DFT results

crystal; symmetry; case; theory; remark; result; measured
monoclinic SnGe₃S₄; Pm; ε_biax = -2.4% in the (001) plane; HSE06 hybrid DFT; -; computed smallest direct gap 1.279 eV; Ge0.75Sn0.25S (Pnma): smallest direct gap = 1.43 eV (nanostructure, diffuse reflectance)
tetragonal Y₅AsSb₄; I4/mmm; -; DFT (PBEsol); without LO-TO splitting; highest zone-center phonon frequency 196 cm-1; -
triclinic Au₂InAsS₄; P1; at the lattice parameters of InAu₂AsSe₄; DFT (PBEsol); doubtful; mean distance to the nearest neighbour 2.319 Å; -
α-quartz silicon dioxide; -; ε_biax = -1% in the (0001) plane; DD-PBE0; -; computed smallest direct gap 10.66 eV; unstrained SiO2 (P42/mnm): optical gap = 8.75 eV (single crystal, 290 K, optical absorption threshold)
trigonal KCs₂At₃; P3̄m1; -; DFT-LDA; -; "hole mass (harmonic mean over directions) 0.883 m_e; shear modulus (Hill average) 5.79 GPa; Young's modulus (Hill average) 15.15 GPa; elastic constant C11 20.55 GPa; elastic constant C12 7.21 GPa"; -
ZnYGaSn; Pmmm; -; DFT (PBEsol); -; "longitudinal speed of sound in a polycrystal 4.182 km/s; transverse speed of sound in a polycrystal 2.318 km/s; elastic Debye temperature 282.2 K"; -
Ir5Al4Ge; P4/mmm; -2% uniaxial strain along [110]; HSE06 hybrid DFT; doubtful; energy relative to the unstrained cell 5.259 meV/atom; -
WPtCd; P4/nmm; +1.5% biaxial strain in the (001) plane; SG4; -; computed band gap 0.00 eV; -
Al3P2Sb; I-4m2; -1% biaxial strain in the (001) plane; PET-OMat-S (machine-learned potential); -; "energy relative to the unstrained cell 1.503 meV/atom; mean in-plane stress, positive in tension -1.020 GPa"; -
tetragonal Sc₂As (scandium arsenide); P4/nmm; -; MACE-MPA-0 (machine-learned potential); -; formation energy -0.96 eV/atom; -
cubic Ta₃HfCN₃; Pm3̄m; -; DFT (PBEsol); -; "Poisson's ratio (Hill average) 0.281; longitudinal speed of sound in a polycrystal 6.187 km/s; transverse speed of sound in a polycrystal 3.413 km/s; elastic Debye temperature 512.5 K"; -
cubic intermetallic VIrSn; F4̄3m; -; HSE06 hybrid DFT; -; formation energy -0.48 eV/atom; -
orthorhombic AlIn₂BAs₄; Amm2; 4 GPa; PET-OMAD-S (machine-learned potential); -; volume 21.6 Å³/atom; -
cubic manganese aluminum (MnAl); Pm3̄m; -; HISS; -; volume 15.2 Å³/atom; -
rhombohedral intermetallic LiCaRuGa₃; R3m; -; DFT (PBEsol); -; volume 17.2 Å³/atom; -
hexagonal RbZnAs (rubidium zinc arsenide); P6̄m2; -; PET-OMat-S (machine-learned potential); -; formation energy -0.44 eV/atom; -